Simulation summary

* tetragonal La₂Nb₂O₅S₂ [No. 139]: r2SCAN length of lattice vector a 4.069 Å, cell length c 22.69 Å
* triclinic Mo₂V₂S₅Se₃ [No. 1]: r²SCAN+D3(BJ) length of lattice vector a 3.218 Å, unit cell dimension b 5.586 Å, cell length c 12.72 Å
* SnGe5Si2 [Amm2]: r2SCAN length of lattice vector a 4.039 Å, unit cell dimension b 8.120 Å, cell length c 11.46 Å
* CeNi2Al3 [P6/mmm], K substituting for Ce, 1 in 6: r2SCAN length of lattice vector a 5.299 Å, cell length c 3.999 Å, mean dopant–neighbour distance over the 18 closest atoms 3.278 Å, change in average atomic volume 1.267 %
* tetragonal Ca₂Cu₄Si₃P [No. 99]: r2SCAN length of lattice vector a 4.004 Å, cell length c 9.876 Å
* monoclinic CdGa₂Se₂Te₂ [No. 5]: r2SCAN length of lattice vector a 8.396 Å, unit cell dimension b 11.26 Å, cell length c 5.983 Å
* tetragonal SrAg₆As₂ [No. 123], copper on the silver site (site 1 of 3), 1 out of 24: r2SCAN length of lattice vector a 4.283 Å, cell length c 9.773 Å, mean dopant–neighbour distance over the 12 closest atoms 2.870 Å, change in average atomic volume -0.696 %
* trigonal NbS [No. 156], molybdenum on the niobium site, 1 out of 18: r2SCAN length of lattice vector a 3.295 Å, cell length c 3.310 Å, mean dopant–neighbour distance over the 6 closest atoms 2.514 Å, change in average atomic volume -0.416 %
* BaTiO3 [C2221], Ru substituting for Ti (site 1 of 2), 1 in 6: r2SCAN length of lattice vector a 5.743 Å, unit cell dimension b 9.920 Å, cell length c 13.95 Å, mean dopant–neighbour distance over the 6 closest atoms 2.001 Å, change in average atomic volume -0.523 %
* rhombohedral Ta₃W₃Mo [No. 160]: r2SCAN length of lattice vector a 4.533 Å, cell length c 19.58 Å
* orthorhombic MoSTe [No. 62], bismuth on the tellurium site, 1 out of 8: r²SCAN+D3(BJ) length of lattice vector a 14.01 Å, unit cell dimension b 3.314 Å, cell length c 5.737 Å, mean dopant–neighbour distance over the 3 closest atoms 2.878 Å, change in average atomic volume 0.032 %
* LaYO3 [P6/mmm], S substituting for O, 1 in 18: r2SCAN length of lattice vector a 6.212 Å, cell length c 6.375 Å, mean dopant–neighbour distance over the 4 closest atoms 2.750 Å, change in average atomic volume 2.075 %
* MgZr2 [C2/m], Hf substituting for Zr, 1 in 24: r2SCAN length of lattice vector a 5.600 Å, unit cell dimension b 3.237 Å, cell length c 7.992 Å, mean dopant–neighbour distance over the 12 closest atoms 3.188 Å, change in average atomic volume -0.152 %
* trigonal V₄In₂CN [No. 164], oxygen on the carbon site, 1 out of 4: r2SCAN length of lattice vector a 3.015 Å, cell length c 13.35 Å, mean dopant–neighbour distance over the 6 closest atoms 2.047 Å, change in average atomic volume 0.099 %
* CaPS₃, freestanding sheet: r2SCAN length of lattice vector a 6.529 Å, thickness between the outermost atoms 3.342 Å
* YAP (YAlO₃), mercury on the aluminum site, 1 out of 8: HSE06 length of lattice vector a 5.490 Å, unit cell dimension b 7.416 Å, cell length c 5.221 Å, mean dopant–neighbour distance over the 6 closest atoms 2.162 Å, change in average atomic volume 4.906 %
* triclinic Y₃PtGa₃ [No. 2]: r2SCAN length of lattice vector a 4.325 Å, unit cell dimension b 5.753 Å, cell length c 13.59 Å
* 6H-BaFeO₃, tantalum on the iron site (site 2 of 2), 1 out of 6: PBEsol length of lattice vector a 5.631 Å, cell length c 13.75 Å, mean dopant–neighbour distance over the 6 closest atoms 1.982 Å, change in average atomic volume 3.461 %
* monoclinic LiH₃Se₂O₆ [No. 7]: HSE06 length of lattice vector a 5.489 Å, unit cell dimension b 8.475 Å, cell length c 7.119 Å
* orthorhombic BaIrIn₂ [No. 63]: r2SCAN length of lattice vector a 4.487 Å, unit cell dimension b 11.66 Å, cell length c 8.043 Å, theoretical density 8.829 g/cm^3, mean nearest-neighbour distance 2.881 Å, separation of the closest pair of atoms 2.797 Å [observed: a = 4.433, b = 11.513, c = 8.06 Å (diffraction, on the paper's own axes)]
* trigonal Ba₃FeNb₂O₉ [No. 164], hafnium on the niobium site, 1 out of 6: r2SCAN length of lattice vector a 5.789 Å, cell length c 7.106 Å, mean dopant–neighbour distance over the 6 closest atoms 2.087 Å, change in average atomic volume 0.461 %
* rhombohedral Zn₇S₄Se₃ [No. 160]: r2SCAN length of lattice vector a 3.891 Å, cell length c 66.96 Å
* Mo₂STe₃, bismuth on the tellurium site (site 2 of 3) in a sheet, 1 out of 18: r2SCAN length of lattice vector a 3.459 Å, unit cell dimension b 5.976 Å, thickness between the outermost atoms 3.960 Å, mean dopant–neighbour distance over the 3 closest atoms 2.873 Å, per-atom area change ΔA/A0 -0.137 %
* chalcopyrite ZnSnAs₂ [No. 122], silicon on the arsenic site, 1 out of 16: r2SCAN length of lattice vector a 5.844 Å, cell length c 11.80 Å, mean dopant–neighbour distance over the 4 closest atoms 2.486 Å, change in average atomic volume -0.388 %